r²SCAN gives tetragonal FeGa<sub>2</sub>Mn in I4/mmm a maximum atomic magnetic moment μ<sub>max</sub> of 3.44 μB, a J<sub>s</sub> of 0.00 T, a spin polarization ratio at the Fermi energy (absolute value) of 0.00 % and an energy gain of the FM state over the most stable alternative spin configuration of -37 meV per magnetic atom.
r²SCAN predicts that cubic In<sub>31</sub>P<sub>32</sub>Ti in P-43m (remark: the magnetic order is undecided) has a maximum atomic magnetic moment μ<sub>max</sub> of 0.73 μB, a J<sub>s</sub> of 0.01 T and an energy gain of the FM state over the most stable alternative spin configuration of 0.0 meV per magnetic atom.
In the lab, V2O(PO4) (C2/c) shows an ordered moment of 1.2 μB (single crystal, for V, 4 K, single-crystal neutron diffraction). In the lab, VP0.5O2.5 (alloy, C2/c) shows a saturation moment per atom of 0.0775 μB (2 K, magnetisation). r²SCAN predicts that V2O(PO4) in I41/amd has a maximum atomic magnetic moment μ<sub>max</sub> of 1.91 μB, a J<sub>s</sub> of 0.65 T, a spin polarization ratio at the Fermi energy (absolute value) of 100 % and an energy gain of the FM state over the most stable alternative spin configuration of 8 meV per magnetic atom.
r²SCAN gives triclinic Ni<sub>3</sub>Pt<sub>2</sub> in P-1 a maximum atomic magnetic moment μ<sub>max</sub> of 0.95 μB, a J<sub>s</sub> of 0.59 T, a spin polarization ratio at the Fermi energy (absolute value) of 66 % and an energy gain of the FM state over the most stable alternative spin configuration of 29 meV per magnetic atom.
r²SCAN gives monoclinic Cd<sub>2</sub>Co<sub>2</sub>In<sub>3</sub>Zr<sub>4</sub> in P2/m a maximum atomic magnetic moment μ<sub>max</sub> of 0.97 μB, a J<sub>s</sub> of 0.00 T, a spin polarization ratio at the Fermi energy (absolute value) of 0.00 % and an energy gain of the FM state over the most stable alternative spin configuration of -16 meV per magnetic atom.
r²SCANh predicts that laihunite (Fe<sub>3</sub>O<sub>8</sub>Si<sub>2</sub>) has a maximum atomic magnetic moment μ<sub>max</sub> of 3.97 μB, a J<sub>s</sub> of 0.00 T and an energy gain of the FM state over the most stable alternative spin configuration of -66 meV per magnetic atom.
r²SCAN+U gives triclinic Cr<sub>2</sub>Li<sub>3</sub>MnO<sub>6</sub> in P-1 a maximum atomic magnetic moment μ<sub>max</sub> of 3.32 μB, a J<sub>s</sub> of 0.00 T and an energy gain of the FM state over the most stable alternative spin configuration of -45 meV per magnetic atom.
r²SCAN+U gives YMg7Ni16O32 in I-42m (remark: the magnetic order is undecided) a maximum atomic magnetic moment μ<sub>max</sub> of 1.12 μB, a J<sub>s</sub> of 0.35 T, a spin polarization ratio at the Fermi energy (absolute value) of 100 % and an energy gain of the FM state over the most stable alternative spin configuration of 5 meV per magnetic atom.
Experimentally, GdTaO4 (C2/c) has a saturation moment per atom of 1.147 μB (powder, saturating magnetisation at 2 K and 9 T). HSE gives monoclinic gadolinium tantalate in P2/c (remark: the magnetic order is undecided) a maximum atomic magnetic moment μ<sub>max</sub> of 6.88 μB, a J<sub>s</sub> of 0.00 T and an energy gain of the FM state over the most stable alternative spin configuration of -1 meV per magnetic atom.
r²SCANh predicts that CuHg12Cd11O24 in C2/m (remark: the magnetic order is undecided) has a maximum atomic magnetic moment μ<sub>max</sub> of 0.73 μB and a J<sub>s</sub> of 0.02 T.
r²SCAN predicts that Nd$_6$InSi$_2$ in Immm, no. 71 (remark: 4f moments left out; the magnetic order is undecided) has a maximum atomic magnetic moment μ<sub>max</sub> of 0.06 μB, a J<sub>s</sub> of 0.02 T and a spin polarization ratio at the Fermi energy (absolute value) of 0.00 %.
r²SCAN gives PuIrGe2 in Immm a maximum atomic magnetic moment μ<sub>max</sub> of 4.94 μB, a J<sub>s</sub> of 0.00 T, a spin polarization ratio at the Fermi energy (absolute value) of 0.00 % and an energy gain of the FM state over the most stable alternative spin configuration of -51 meV per magnetic atom.
HSE gives tetragonal AlGe<sub>7</sub>O<sub>32</sub>Zr<sub>8</sub> in I-4 (remark: the magnetic order is undecided) a maximum atomic magnetic moment μ<sub>max</sub> of 0.13 μB and a J<sub>s</sub> of 0.02 T.
r²SCAN+U predicts that tetragonal Cl<sub>32</sub>Li<sub>24</sub>Mn<sub>3</sub>Sn in I4/mmm (remark: the magnetic order is undecided) has a maximum atomic magnetic moment μ<sub>max</sub> of 4.47 μB, a J<sub>s</sub> of 0.05 T and an energy gain of the FM state over the most stable alternative spin configuration of -1 meV per magnetic atom.
r²SCAN+rVV10 gives triclinic HfP<sub>16</sub>Sb<sub>16</sub>Sn<sub>16</sub>Zn<sub>15</sub> in P1 a maximum atomic magnetic moment μ<sub>max</sub> of 0.40 μB, a J<sub>s</sub> of 0.00 T, a spin polarization ratio at the Fermi energy (absolute value) of 0.00 % and an energy gain of the FM state over the most stable alternative spin configuration of -7 meV per magnetic atom.
r²SCAN predicts that rhombohedral Ca<sub>3</sub>FeO<sub>6</sub>Rh in R-3c has a maximum atomic magnetic moment μ<sub>max</sub> of 3.84 μB, a J<sub>s</sub> of 0.00 T and an energy gain of the FM state over the most stable alternative spin configuration of -2 meV per magnetic atom.